DFT (r2SCAN) run on NbIr in P4/mmm finished: isotropic shear modulus = 108 GPa, isotropic Young's modulus = 287 GPa, isotropic Poisson's ratio = 0.327, elastic constant C33 = 471 GPa, elastic constant C44 = 134 GPa, elastic constant C66 = 47.8 GPa [expt.: Young's modulus 268 GPa (L1_0)]
PBEsol-1/2 run on monoclinic Cu2GeS3 in Cc, using the r²SCAN-relaxed structure finished: theoretical least direct gap = 0.79 eV [expt.: band gap 1.59 eV (exciton photoluminescence)]
optB88-vdW run on TaTlS3 in Pnma finished: energy of formation = -0.91 eV per atom
RPBE run on Tl4PbTe3 in I4/mcm finished: lattice constant a = 9.169 Å, lattice constant c = 13.898 Å [expt.: a = 8.84, c = 13.06 Å (tetragonal)]
hybrid DFT (HSE06) run on Pb3Sc5 in P63/mcm finished: lattice constant a = 8.495 Å, lattice constant c = 6.182 Å [expt.: a = 8.467, c = 6.158 Å (diffraction)]
DFT-PBEsol run on Fe4O5 in Cmcm finished: volume = 9.4 Å³ per atom [expt.: volume 9.94 Å³/atom (diffraction)]
G0W0@r2SCAN with spin-orbit coupling run on alpha-MnS, using the r²SCAN-relaxed structure finished: theoretical band gap = 2.87 eV
DFT (r2SCAN) run on CoS2 in Pa-3 finished: bulk modulus = 116 GPa [expt.: bulk modulus 118.3 GPa (cattierite, single crystal, isothermal, linear P-V fit to 3.6 GPa, static compression)]
DFT (r2SCAN) run on rock-salt BaSe finished: cohesive energy = 4.67 eV per atom [expt.: cohesive energy 4.03 eV per atom (six-coordinate structure)]
PBE+D3 run on TiS3 in P21/m finished: theoretical band gap = 0.23 eV [expt.: band gap 1.3 eV]
vdW-DF-cx run on CeB6 in Pm-3m finished: elastic constant C33 = 488 GPa, elastic constant C44 = 74.3 GPa, elastic constant C66 = 74.3 GPa [expt.: C44 81 GPa (CsCl-type)]
revPBE run on zircon-type YbPO4 finished: spin moment of Yb = 0.79 μB